First-principles data

As measured, unstrained Ge (Fd-3m) has a volume of 22.63 Å³/atom (diffraction). 4H-Ge (ε_biax = +2.4% in the (11-20) plane) was studied in r2SCAN, where its mean atomic volume equals 24 Å³/atom.
Ti3Si (I4/mmm) was studied in r2SCAN, where its mean atomic volume equals 16 Å³/atom.
Within r2SCAN, CuSnAs (P63mc) is found to have a mean atomic volume of 22 Å³/atom.
As measured, unstrained MgTiO3 (R-3) has a volume of 10.26 Å³/atom (diffraction). Within r2SCAN, LiNbO3-type MgTiO3 (R3c) ([0001] axis strained uniaxially by -1%) is found to have a mean atomic volume of 10 Å³/atom.
Measurements on Cd3As2O8 (P21/c) find a volume of 13.91 Å³/atom (diffraction). Cd3As2O8 (P-1) was studied in PBEsol, where its mean atomic volume equals 14 Å³/atom.
Within r2SCAN, Cd2ZnS2Te (P3m1) is found to have a mean atomic volume of 26 Å³/atom.
In4Al2PSb5 (P3m1) was studied in r2SCAN, where its mean atomic volume equals 32 Å³/atom.
CdHgS2 (R3m) (P = 6 GPa) was studied in LDA, where its mean atomic volume equals 23 Å³/atom.
Cs3TeO4F (P-43m) (+1.5% biaxial strain in the (111) plane) was studied in rMS-RPBEl, where its mean atomic volume equals 30 Å³/atom.
Within GFN1-xTB (tight binding), 3R-MoSSe (ε_biax = +1.5% in the (0001) plane) (remark: doubtful: it relaxed to a cell whose proportions differ from the given one's by over 8%) is found to have a mean atomic volume of 19 Å³/atom.
Experiment gives unstrained BaBiO3 (R-3) a volume of 16.52 Å³/atom (diffraction). rhombohedral BaBiO3 (R-3) (+1.5% biaxial strain in the (11-20) plane) was studied in r2SCAN+rVV10, where its mean atomic volume equals 17 Å³/atom.
Within r2SCAN, WGe5C6 (C222) is found to have a mean atomic volume of 12 Å³/atom.